Calculated properties

According to DFT (r2SCAN), Ru2IrNiSi8 [P2/m] (+0.5% biaxial strain in the (001) plane) has a computed VBM–CBM gap of 0.00 eV.

In experiments on S (orthorhombic, Fddd), the band gap is 2.6 eV. According to GW (G₀W₀@PBE), S [P3<sub>1</sub>21] has a computed VBM–CBM gap of 4.32 eV.

According to DFT (LDA), LiMg<sub>2</sub>Mn<sub>3</sub>O<sub>8</sub> [R3m] has a computed VBM–CBM gap of 0.00 eV.

Experimentally, unstrained BaSe3 (P-421m) has a band gap of 1.6 eV (powder, optical absorption edge). At the HSE06@PBE level, BaSe<sub>3</sub> [P-42<sub>1</sub>m] (ε<sub>biax</sub> = +2.25% in the (001) plane) shows a computed VBM–CBM gap of 1.79 eV.

According to GLLB-SC, NaSrP [P-62m] has a computed VBM–CBM gap of 3.06 eV.

According to DFT (PBE), CsKTeCl<sub>6</sub> [F-43m] (+4.5% equibiaxial strain in (111), other strain components zero) has a computed VBM–CBM gap of 2.77 eV.

At the DFT (PBE) level, InGa [Aem2] (+1.2% uniaxial strain along [001]) shows a computed VBM–CBM gap of 0.00 eV.

Experimentally, unstrained Pd0.5Co0.5 (alloy) has a band gap of 0 eV (metallic, no gap). At the DFT (PBE) level, PdCo [P-3m1] (ε<sub>biax</sub> = -1% in the (0001) plane) (remark: not the ground state) shows a computed VBM–CBM gap of 0.00 eV.

At the PBEsol+D3(BJ) level, CdAlS<sub>2</sub>Cl [P2/m] shows a computed VBM–CBM gap of 1.33 eV.

At the hybrid DFT (HSE06) level, Ga<sub>5</sub>AlN<sub>5</sub>Sb [Cm] shows a computed VBM–CBM gap of 0.00 eV.

According to LDA (VWN), HfVO<sub>4</sub> [P4/mmm] has a computed VBM–CBM gap of 0.00 eV.

At the DFT (LDA) level, CoSi [P6<sub>3</sub>/mmc] shows a computed VBM–CBM gap of 0.00 eV.

At the HSE06@PBE level, NaYC<sub>2</sub>O<sub>6</sub> [C2] (uniaxially strained by -0.8% along [100]) shows a computed VBM–CBM gap of 6.83 eV.

In the lab, NbO2 (I41/a) at ambient pressure shows a band gap of 0.88 eV. According to DFT (PBE), NbO<sub>2</sub> [I4<sub>1</sub>/amd] (external pressure of 3 GPa) has a computed VBM–CBM gap of 0.00 eV.

At the LDA (VWN) level, Pt3Fe [Cmmm] shows a computed VBM–CBM gap of 0.00 eV.

At the HSE06@PBE level, RbAsF<sub>6</sub> [R-3] shows a computed VBM–CBM gap of 7.55 eV.

At the DFT (PBE) level, Ga<sub>3</sub>Al<sub>3</sub>P<sub>2</sub>As<sub>4</sub> [P3m1] (under +3.38% shear between [1-100] and [0001]) shows a computed VBM–CBM gap of 1.08 eV.

According to r²SCAN+rVV10, BaSr<sub>2</sub>Ti<sub>3</sub>O<sub>9</sub> [P4/mmm] has a computed VBM–CBM gap of 2.25 eV.

Measurements on MgZnO2 (alloy, P63mc) find a band gap of 4.5 eV (film). According to PBE0@PBE, MgZnO<sub>2</sub> [R-3m] (ε<sub>biax</sub> = -4.5% in the (0001) plane) has a computed VBM–CBM gap of 5.47 eV.

According to DFT (PBEsol), Mg<sub>4</sub>CdZnAs<sub>4</sub> [Pm] (ε<sub>biax</sub> = -1% in the (100) plane) has a computed VBM–CBM gap of 0.41 eV.

At the GFN1-xTB (tight binding) level, SnSi3CGe3 [Pm] (+2% biaxial strain in the (001) plane) shows a computed VBM–CBM gap of 0.00 eV.

According to DFT (PBEsol), MgCdZnTe<sub>3</sub> [P3m1] (ε<sub>biax</sub> = +0.5% in the (0001) plane) has a computed VBM–CBM gap of 0.89 eV.

According to PBE0@PBE, WMoS<sub>3</sub>Se [Cm] (under +2.25% shear between [001] and [010]) has a computed VBM–CBM gap of 2.11 eV.

At the PBE+D3(BJ) level, MgCaCl<sub>4</sub> [P2/m] shows a computed VBM–CBM gap of 4.98 eV.

At the DFT (LDA) level, Ir<sub>2</sub>Al<sub>9</sub> [P2<sub>1</sub>/c] shows a computed VBM–CBM gap of 0.00 eV.

According to DFT (r2SCAN), Na<sub>2</sub>Mg<sub>2</sub>CS [P4mm] has a computed VBM–CBM gap of 1.07 eV.

According to LAK, BaBi2 [P6/mmm] (on the lattice of BaSb2) has a computed VBM–CBM gap of 0.00 eV.

According to DFT (PBEsol), IrPt [R-3m] (ε<sub>biax</sub> = +1.5% in the (10-10) plane) has a computed VBM–CBM gap of 0.00 eV.

At the HSE06@PBE level, Cd4SeTe3 [Cm] shows a computed VBM–CBM gap of 1.14 eV.

In experiments on WSSe (P3m1), the optical gap is 1.89 eV (film, 1 layer, 4 K, reflectance contrast and photoluminescence). According to LDA (VWN), WSSe [P-3m1] (ε<sub>biax</sub> = -1.2% in the (0001) plane) has a computed VBM–CBM gap of 0.66 eV.

At the HSE06@PBE level, SrCdO2 [R-3m, No. 166] shows a computed VBM–CBM gap of 3.35 eV.

At the revPBE+D3(BJ) level, HAuO<sub>2</sub> [Pnma] (external pressure of 10 GPa) shows a computed VBM–CBM gap of 1.05 eV.